Simulation summary

Task: estimate the PBEsol result for PdCu3 [Cmcm, #63] (on the lattice of PdZn3).
Answer: electrical resistivity at 300 K 4.9 μΩ·cm

Task: estimate the PET-OMat-S (machine-learned potential) result for ZrAuGa [P6_3mc, #186].
Answer: stiffness matrix element C44 62.93 GPa, Poisson's ratio from the Hill-averaged bulk and shear moduli 0.290, longitudinal wave velocity of the polycrystalline aggregate 4.301 km s⁻¹, S-wave velocity of the polycrystalline material 2.339 km s⁻¹ and Debye temperature ΘD from the average sound velocity 291.7 K

Q: What does PET-OMAD-S (machine-learned potential) give for CsRbLiRhBr6 [P3m1, #156] (+1.5% biaxial strain in the (11-20) plane)?
A: The mean atomic volume is 30.8 Å3/atom.

Task: estimate the r2SCAN+D4 result for AuLaO2 [P63/mmc].
Answer: lowest optical phonon frequency at Γ (imaginary shown as negative) -87.37 cm-1

Task: estimate the MGGAC result for AgVO3 [R-3, #148].
Answer: calculated energy gap 1.69 eV

Q: What does MACE-MPA-0 (machine-learned potential) give for CdTiTa [P4/nmm]?
A: The mean atomic volume is 18.9 Å3/atom.

Q: What does vdW-DF2 give for LiSeSbS [Pm, #6] (on the lattice of LiSeAsS)?
A: The lowest optical phonon frequency at Γ (imaginary shown as negative) is 89.37 cm-1.

Task: estimate the HSE06 result for BaCaPI [R3m, #160].
Answer: calculated energy gap 2.24 eV

Q: What does vdW-DF-cx give for RbNaO [F-43m, #216]?
A: The calculated Eg (direct) is 2.040 eV.

Q: What does PBEsol give for TiRuNi2 [P4/mmm]?
A: The electrical resistivity at 300 K is 23.7 μΩ·cm.

Task: estimate the MACE-MPA-0+D3(BJ) (machine-learned potential) result for Mg3BeN2O [P4/mmm] (remark: without LO-TO splitting).
Answer: top zone-centre optical mode 1265 cm-1

Task: estimate the PBEsol result for LaPt2Si [R-3m, #166] (remark: without LO-TO splitting).
Answer: top zone-centre optical mode 322 cm-1

Q: What does r2SCAN give for Ca2CuO3 [Immm, #71]?
A: The average DOS within approximately ±0.2 eV of the Fermi level is 0.115 states/eV per atom, the VRH shear modulus G is 71.26 GPa, the Hill Young's modulus EH is 179.7 GPa, the Poisson's ratio from the Hill-averaged bulk and shear moduli is 0.261, the longitudinal wave velocity of the polycrystalline aggregate is 7.199 km s⁻¹ and the S-wave velocity of the polycrystalline material is 4.096 km s⁻¹.

Q: What does Stillinger-Weber (force field) give for Cd3ZnSTe3 [R3m] (-1.5% biaxial strain in the (11-20) plane)?
A: The lowest optical phonon frequency at Γ (imaginary shown as negative) is 38.49 cm-1.

Task: estimate the PBEsol0 result for KIrS2 [P-3m1, #164].
Answer: calculated Eg (direct) 3.190 eV, VRH shear modulus G 46.47 GPa, Hill Young's modulus EH 117.8 GPa, stiffness matrix element C11 183.3 GPa, stiffness matrix element C12 64.13 GPa and stiffness matrix element C13 41.42 GPa

Q: What does r2SCAN+D3(BJ) give for N3SO2F [Cc, #9]?
A: The lowest optical phonon frequency at Γ (imaginary shown as negative) is 47.93 cm-1.

Q: What does LDA give for Y2Ag2SeS3 [Cm]?
A: The mean atomic volume is 22.2 Å3/atom.

Q: What does r2SCAN give for CsTlInNbTe4 [I222, #23]?
A: The formation energy is -0.60 eV per atom.

Q: What does HSE06 give for La2PSb [P4/mmm] (on the lattice of La2AsSb)?
A: The lowest optical phonon frequency at Γ (imaginary shown as negative) is 56.82 cm-1.

Measurements on PbS0.5Se0.5 (alloy, Fm-3m) find a band gap of 0.33 eV (300 K).
Q: What does HSE06 give for ordered PbS0.5Se0.5 [R-3m, #166]?
A: The calculated Eg (direct) is 0.676 eV.

Task: estimate the r2SCAN result for In4NAs3 [Amm2, #38] (-2.25% biaxial strain in the (001) plane, other dimensions held) (remark: without LO-TO splitting).
Answer: top zone-centre optical mode 462 cm-1

Task: estimate the r2SCAN result for Ca2AgCuS4 [C2/m, #12].
Answer: lowest optical phonon frequency at Γ (imaginary shown as negative) 46.44 cm-1

Q: What does v2-sregTM give for In2NAs [R3m, #160] (on the lattice of In2NP)?
A: The average DOS within approximately ±0.2 eV of the Fermi level is 0.158 states/eV per atom and the Fermi velocity averaged over the Fermi surface is 3.636 10⁵ m/s.

Task: estimate the PBEsol result for YZr4O9 [P1, #1] (at 2.5 GPa) (remark: without LO-TO splitting).
Answer: top zone-centre optical mode 659 cm-1

Task: estimate the r2SCAN result for HfTiAu2 [P4mm] (at 2.5 GPa).
Answer: lattice parameter a 3.396 angstrom, cell length c 6.168 angstrom, mass per unit volume 14.48 g/cm^3, average nearest-neighbor distance ⟨dNN⟩ 2.775 angstrom, minimum first-shell distance around Hf 2.816 angstrom and longest center-to-vertex distance in the Hf coordination polyhedron 3.396 angstrom

Task: estimate the r2SCAN-L result for SnPtO4 [I4_1md, #109].
Answer: electron band mass 0.46 m0

Q: What does r2SCAN+rVV10 give for In2Se [P-3m1, #164] (-0.5% biaxial strain in the (11-20) plane)?
A: The average DOS within approximately ±0.2 eV of the Fermi level is 0.291 states/eV per atom and the Fermi velocity averaged over the Fermi surface is 8.544 10⁵ m/s.

Q: What does vdW-DF-cx give for Pb7Sn3 [C2/m] (remark: doubtful: it includes the strain energy of another functional's geometry)?
A: The formation energy is -0.02 eV per atom.

Q: What does SevenNet-0+D3(BJ) (machine-learned potential) give for zinc-blende GaN [F-43m] (+1.2% shear strain between [110] and [001])?
A: The elastic strain energy is 0.652 meV per atom and the shearing stress (τ) is 1.515 GPa.

Task: estimate the r2SCAN+SOC result for PtCuAl [Ama2, #40].
Answer: average DOS within approximately ±0.2 eV of the Fermi level 0.332 states/eV per atom

Q: What does SevenNet-0 (machine-learned potential) give for CdNiC2O6 [R-3, #148] (+2% biaxial strain in the (0001) plane, other dimensions held) (remark: without LO-TO splitting)?
A: The top zone-centre optical mode is 1327 cm-1.

Task: estimate the optPBE-vdW result for Dy2CuAu [Fm-3m, #225] (+3% shear strain between [110] and [001]).
Answer: calculated energy gap 0.00 eV